Computed values

- Zr-Pt-Au compound ZrPtAu [No. 107]: DFT-r2SCAN volume 18.1 Å³ per atom
- CeNi2Ge2 (cerium nickel germanide) [No. 139]: DFT-r2SCAN density 8.03 g/cm³, energy above competing phases 18 meV/atom, cohesive energy 4.89 eV/atom, states at Fermi level 0.98 per eV per atom
- YTeBr [Pmmn]: DFT-HSE06 calculated band gap 1.92 eV
- Th-Au compound ThAu [No. 63], (010) facet: DFT-r2SCAN surface energy 1.00 J/m²
- hafnium diphosphide(210) slab [No. 62]: DFT-r2SCAN work function 4.34 eV
- La-Nd-Al compound La2NdAl6 [No. 191]: DFT-r2SCAN volume 25.2 Å³ per atom
- BP, doped with 10^19.6 cm⁻³ Be, grown at 1100 °C with anion share 0.5 and 10^−1 bar of hydrogen, annealed at 600 °C: VASP (PBEsol with hybrid band edges) log10 of the holes per cm³ 19.59, acceptor level 0.0792 eV, supersaturation 0.394 eV
- AsClF4 [No. 1]: r2SCAN+rVV10 volume 17.9 Å³ per atom
- Ni-Ir compound Ni3Ir5 [No. 115]: DFT-r2SCAN energy of formation 0.01 eV per atom
- fourfold vacancy beside La in HfO2 at Δμ(O) = −4.15 eV: VASP (PBEsol, Makov-Payne) depth of the first electron 1.51 eV, relaxation energy of the first electron 0.984 eV
- WMo7N12 [P1], (2-1-10) surface: DFT-r2SCAN surface energy 2.69 J/m²
- antiperovskite Yb3SnO: the Hubbard-I limit (on PBEsol, with multiplets scaled to measurement) f ion's valence in the Hubbard-I limit 2
- cubic double perovskite lead scandium antimonate: DFT-HSE06 calculated least direct gap 3.88 eV
- K3ZnAlO4 (potassium zinc aluminum oxide) [No. 23]: DD-r2SCANH with spin-orbit coupling calculated band gap 6.05 eV
- Cu2ScInO4 (copper scandium indium oxide) [No. 10]: DFT-r2SCAN density 5.50 g/cm³, energy above competing phases 37 meV/atom, cohesive energy 5.14 eV/atom
- Lu-Ac-Ag compound LuAcAg2 [No. 225]: DFT-r2SCAN energy of formation -0.20 eV per atom
- zeolitic SiO2 (IZA code STF) under 1 bar at 380 K, 5% Cl2, balance N2, regeneration at 0.02 bar: VASP (rev-vdW-DF2) working capacity 0.152 mmol/g
- Pt/2-layer ZnS/Ge(110) heterostructure: our DFT code (r2SCAN) electron barrier 0.872 eV
- Ba2LaNbO6 (barium lanthanum niobium oxide) [No. 14]: DFT-r2SCAN energy of formation -3.30 eV per atom
- Li2Ca4O5 (lithium calcium oxide) [No. 164]: DFT-r2SCAN energy of formation -2.87 eV per atom
- Sm2Bi4O9 (samarium bismuth oxide) [No. 18]: DFT-PBEsol PBEsol gap of the bands other than f, at the valence in the Hubbard-I limit 0.8 eV
- tin-doped Al20Ga28N48 subjected to +2% strain: HSE (32% exact exchange) with Kumagai-Oba charge correction (+/−) depth -0.0336 eV, correlation energy U 0.148 eV, optical ionisation energy 1.37 eV
- TiC metal gate on 2.1 nm of HfO2 over 0.5 nm of SiO2 with 2 zirconium atom(s) in the capping plane, 3 oxygen-plane and 4 contact-plane sites vacant, and 2 nitrogen plus 1 oxygen atoms in the second plane: PBEsol rigid separation work of separation 9.51 J/m²
- dissolved hydrogen in rhodium containing 8000 parts per million copper and held at 145 °C and +0.7 GPa: DFT-PBE (remark: positive pressure is hydrostatic tension) trap's binding energy 0.0545 eV
- Au3P2 (gold phosphide) [No. 166], (11-20) facet: DFT-r2SCAN surface energy 0.92 J/m²
- WS2:Nb ([Nb] = 10^20.7 cm⁻³, growth temperature 1100 °C, anion share 0.7): VASP (PBEsol) log10 of the holes per cm³ 20.70, log10 of the solubility per cm³ 20.87, supersaturation -0.139 eV
- (dimethylamino)silane at 120 °C: B3LYP-D3(BJ) reaction energy on oxide -0.63 eV
- 400 °C-annealed GaAs with an AlAs content of 40% and magnesium doping of 10^18.2 cm⁻³ (growth conditions: 500 °C, anion share 0.85, 10^−1 bar hydrogen): HSE (33% exact exchange) with PBEsol spin-orbit shift acceptor level 0.0418 eV
- LaThN2 (lanthanum thorium nitride) [No. 123]: DFT-r2SCAN energy of formation -1.64 eV per atom
- copper zinc silicon sulfide [No. 62]: DFT-r2SCAN volume 18.3 Å³ per atom [measured: Cu2ZnSiS4 (Pmn21): volume = 18.26 Å³/atom (296 K, diffraction)]
- K2Li3InS4 (potassium lithium indium sulfide) [No. 72]: DFT-r2SCAN density 2.54 g/cm³, cohesive energy 3.43 eV/atom
- Ni3Sb2Se2(101) slab [No. 12], treated as non-magnetic: DFT-r2SCAN surface energy 0.46 J/m²